| formula | symmetry | system | method | remark | result | experiment |
|---|---|---|---|---|---|---|
| RbPbSbBr2Cl4 | C2 | - | DD-r2SCANH | - | computed VBM–CBM gap 4.88 eV | - |
| monoclinic Bi2Au2Ba | P21/m, monoclinic | - | DFT (PBEsol) | - | density of electronic states g(E) within roughly 0.2 eV on either side of the Fermi level 0.326 states/eV per atom | - |
| cubic Ir7Ta | Fm-3m, cubic | - | DFT (PBEsol) | - | lowest zone-center optical phonon frequency (negative if imaginary) 102.2 cm⁻¹; dimensionless electron–phonon coupling λ_el-ph 0.437; average distance an electron travels between collisions at 300 K 7.514 nm | - |
| tetragonal Al4PAs2Sb | I-4, tetragonal | - | r2SCAN+rVV10 | - | E_form -0.52 eV/atom | - |
| hexagonal InTm2 | P63/mmc, hexagonal | - | PET-OMat-S (machine-learned potential) | - | E_form -0.35 eV/atom | - |
| rhombohedral trizinc dinitride | R-3c, rhombohedral | - | HSE06 hybrid DFT | - | computed VBM–CBM gap 0.96 eV | Zn3N2 (Ia-3): optical gap 1.28 eV (film, optical transmission) |
| tetragonal Sc2CuLiSe4 | I-42m, tetragonal | - | sX-LDA | - | average electron effective mass 1.05 m_e | - |
| trigonal BeSrSbH | P3m1, trigonal | - | r2SCAN meta-GGA | - | density 4.729 g/cc; ⟨d_NN⟩ 1.986 Å; unit-cell edge length a 4.245 Å; cell parameter along the c axis 4.935 Å; ⟨d⟩ from the Sr site to its 3 NNs 2.503 Å | - |
| orthorhombic PbRb2BrI3 | Immm, orthorhombic | - | DFT (PBEsol) | - | m_h* (harmonic average over directions) 0.251 m_e; largest normal-mode wavenumber at the simulation cell's Brillouin-zone center 115.1 cm⁻¹ | - |
| rhombohedral Bi2Sr3O4Te2 | R-3m, rhombohedral | - | r2SCAN+D3(BJ) | without LO-TO splitting | highest optical phonon frequency at Γ 408 cm⁻¹ | - |
| tetragonal Ag2AuHf | I4/mmm, tetragonal | - | DFT (PBEsol) | - | elastic constant C13 128.0 GPa; elastic constant C33 171.8 GPa; elastic constant C44 74.20 GPa; direction-averaged Drude plasma frequency 4.511 eV; Drude ħω_p (ab-plane component) 5.020 eV; Drude ħω_p (c-axis component) 3.261 eV | - |
| KRbNa2ZrS3Se | Cm | - | MACE-MPA-0 (machine-learned potential) | doubtful: the cell and its end members may not have kept one structure | E_mix (ref. Rb2Na2ZrS3Se and K2Na2ZrS3Se, both P1) -2.723 meV atom⁻¹ | - |
| Zr2InAl | P4/mmm | +1% biaxial strain in the (100) plane | HISS | - | lowest zone-center optical phonon frequency (negative if imaginary) 100.8 cm⁻¹ | - |
| CrGaV2O8 | C2/m | - | r2SCAN meta-GGA | - | E_form -2.42 eV/atom | - |
| NbRu4Zn2Ge | P4/mmm | - | HSE06 hybrid DFT | - | density of electronic states g(E) within roughly 0.2 eV on either side of the Fermi level 0.466 states/eV per atom | - |
| cubic Ni4ZrMg | F-43m, cubic | - | r2SCAN meta-GGA | - | volume per atom 13.1 Å3/atom | - |
| tetragonal CuAu6 | P4/mmm, tetragonal | - | HISS+SOC | - | computed VBM–CBM gap 0.00 eV | - |
| CaSn2S3 | I4/mmm | - | r2SCAN meta-GGA | - | E_form -1.09 eV/atom | - |
| cubic PbCuCs2F6 | Fm-3m, cubic | - | TM | - | volume per atom 17.7 Å3/atom | - |
| rhombohedral CuRu2 | R32, rhombohedral | - | PET-OMat-S (machine-learned potential) | - | volume per atom 13.3 Å3/atom | - |
| trigonal ordered ZnS0.5Te0.5 | P3m1, trigonal | - | DFT (PBEsol) | - | G_H 26.88 GPa; E_Hill 70.18 GPa; elastic constant C11 97.06 GPa; elastic constant C12 42.97 GPa; elastic constant C13 34.87 GPa | - |
| orthorhombic Ga4NAs3 | Amm2, orthorhombic | - | r2SCAN meta-GGA | - | density of electronic states g(E) within roughly 0.2 eV on either side of the Fermi level 0.093 states/eV per atom | - |
| La5YAu4Ag2 | I4mm | - | OFR2 | - | density of electronic states g(E) within roughly 0.4 eV on either side of the Fermi level 0.919 states/eV per atom | - |
| tetragonal SnBaNa2O4 | I-42m, tetragonal | - | DFT (PBEsol) | - | m_h* (harmonic average over directions) 1.523 m_e; G_H 19.65 GPa; E_Hill 53.26 GPa; elastic constant C11 140.1 GPa; elastic constant C12 39.81 GPa; elastic constant C13 45.86 GPa | - |